DFT results

According to r²SCAN+rVV10, rhombohedral Ba3Ge2O4 (R-3m, rhombohedral) has a volume of 20.5 Å3/atom.
At the r2SCAN meta-GGA level, Ba2Nb4O7 (P4/mmm) shows a volume of 14.6 Å3/atom.
According to r²SCAN+rVV10, Cu2WSe4 (I-42m) has a volume of 23.5 Å3/atom.
According to r2SCAN meta-GGA, cubic FeSnTa (F-43m, cubic) has a volume of 18.1 Å3/atom.
At the r2SCAN meta-GGA level, monoclinic Be4Hf10HgSi8Ta2Te4 (C2/m, monoclinic) shows a volume of 19.7 Å3/atom.
At the r2SCAN meta-GGA level, La3NiGeS7 (P1) shows a volume of 22.9 Å3/atom.
At the r²SCAN+rVV10 level, rhombohedral MgSb8 (R-3, rhombohedral) shows a volume of 28.6 Å3/atom.
According to r2SCAN meta-GGA, rhombohedral Ca6Ni16Si7 (R3m, rhombohedral) has a volume of 14.3 Å3/atom.
At the r2SCAN meta-GGA level, hexagonal Nb4O8Sr (P6_3/mmc, hexagonal) (no spin) shows a volume of 14.7 Å3/atom.
According to r²SCAN+rVV10, rhombohedral Be2CaTe2 (R-3m, rhombohedral) has a volume of 23.5 Å3/atom.
According to r2SCAN meta-GGA, Ag5CuB10O18 (P21) has a volume of 10.0 Å3/atom.
According to r2SCAN meta-GGA, hexagonal Hf3Si3V2 (P6_3/mcm, hexagonal) has a volume of 16.1 Å3/atom.
At the r²SCAN+U level, monoclinic Ba14GdKNi16O32 (Pm, monoclinic) shows a volume of 15.6 Å3/atom.
At the r2SCAN meta-GGA level, Pt2Si3 (R3m) shows a volume of 15.9 Å3/atom.
According to r2SCAN meta-GGA, tetragonal GeO10Ti4 (I4_1/a, tetragonal) has a volume of 11.2 Å3/atom.
According to r²SCAN+rVV10, monoclinic Ag2GeHgSeTe3 (Cm, monoclinic) has a volume of 29.9 Å3/atom.
At the r2SCAN meta-GGA level, orthorhombic BaOSZn (Cmcm, orthorhombic) shows a volume of 19.7 Å3/atom. Experiment gives it a volume of 19.47 Å³/atom (240 K, diffraction).
At the r²SCAN+rVV10 level, monoclinic C4S6 (P2_1/c, monoclinic) shows a volume of 19.0 Å3/atom. Measurements on C4S6 (P21/c) find a volume of 19.62 Å³/atom (293 K, diffraction).
At the r²SCAN+U level, rhombohedral Al2CoCuO6 (R3, rhombohedral) shows a volume of 8.8 Å3/atom.
At the r²SCAN+rVV10 level, monoclinic Cl6In8S5Se (Cm, monoclinic) shows a volume of 27.1 Å3/atom.
At the r2SCAN meta-GGA level, orthorhombic B12MgSi2 (Pbam, orthorhombic) shows a volume of 9.4 Å3/atom. Measurements on B12MgSi2 (Pnma) find a volume of 9.35 Å³/atom (diffraction).
According to r²SCAN+rVV10, TeSe5 (C2) has a volume of 28.0 Å3/atom.
At the r²SCAN+rVV10 level, Sc3Zr5N8 (R-3m) shows a volume of 11.7 Å3/atom.
According to r2SCAN meta-GGA, tetragonal Ac4O12Ti3 (I4/mmm, tetragonal) has a volume of 13.7 Å3/atom.